First-principles data

At the r²SCAN level, Rb₃K₄Mg₈Ga₈(NO)F₄₈·H₂O (space group P1) shows a ρ of 3.28 g/cc, a decomposition energy ΔEd (compound minus competing phases) of 22 meV per atom and an atomisation energy per atom of 4.40 eV/atom.

According to r²SCAN, Ba₃P₂F₄ (space group C222) (gap: HSE06, wavelength: 589, thickness: 500) has a calculated Kane energy at the minimum direct band gap of 0.54 eV.

At the r²SCAN level, AlTi₃N₅ (space group P1̄) shows a ρ of 4.29 g/cc, a decomposition energy ΔEd (compound minus competing phases) of 97 meV per atom and an atomisation energy per atom of 6.21 eV/atom.

According to r²SCAN, Ba₃Ru₂P₄ (space group I4/mmm) has an enthalpy of formation of -0.85 eV/atom.

According to r2SCAN+U, FeMoF₆ (space group R3̄) has a bulk modulus of 28 GPa.

At the HSE06 level, β-SrAl₂O₄ (space group P6₃) shows a calculated band gap of 5.83 eV. Experimentally, SrAl2O4 (P21) has a band gap of 6.5 eV.

At the r2SCAN+U level, Mg₆Ni₃Fe₂O₁₂ (space group P3̄m1) shows an enthalpy of formation of -2.26 eV/atom.

At the r²SCAN level, LiZnCo₄Mo₂N₈ (space group P4̄2m) shows a highest magnetic moment on any atom of 2.02 μB, a magnetic polarization J of 0.00 T, a Fermi-level spin polarization magnitude of 0.00 % and an energy of the lowest non-ferromagnetic order relative to the ferromagnetic state of -179 meV per magnetic atom.